Within r2SCAN+rVV10, NaAuSe in Cmcm (remark: without LO-TO splitting) is found to have a highest phonon wavenumber at q = 0 (without LO–TO splitting) of 231 1/cm.
Within DFT-r2SCAN, disodium carbonate in Pmmn (remark: without LO-TO splitting) is found to have a highest phonon wavenumber at q = 0 (without LO–TO splitting) of 1571 1/cm. As measured, Na2CO3 (C2/m) has a highest zone-centre phonon of 1425 cm⁻¹ (film, 80 K, infrared absorption).
Br4 Cs2 Sr1 in I-42d was studied in r2SCAN+rVV10 (remark: without LO-TO splitting), where its highest phonon wavenumber at q = 0 (without LO–TO splitting) equals 133 1/cm.
Ba1 F6 Pb2 in Immm was studied in DFT-r2SCAN (remark: without LO-TO splitting), where its highest phonon wavenumber at q = 0 (without LO–TO splitting) equals 315 1/cm.
Within r2SCAN+rVV10, I2 O1 Ta1 in C2/m (remark: without LO-TO splitting) is found to have a highest phonon wavenumber at q = 0 (without LO–TO splitting) of 401 1/cm.
Within r2SCAN+D4, Cl1 Dy1 S1 in Pmmn (remark: without LO-TO splitting) is found to have a highest phonon wavenumber at q = 0 (without LO–TO splitting) of 314 1/cm.
Within DFT-r2SCAN, half-Heusler TiIrSb in F-43m (remark: without LO-TO splitting) is found to have a highest phonon wavenumber at q = 0 (without LO–TO splitting) of 229 1/cm.
SeO2 in Ama2 was studied in DFT-r2SCAN (remark: without LO-TO splitting), where its highest phonon wavenumber at q = 0 (without LO–TO splitting) equals 931 1/cm.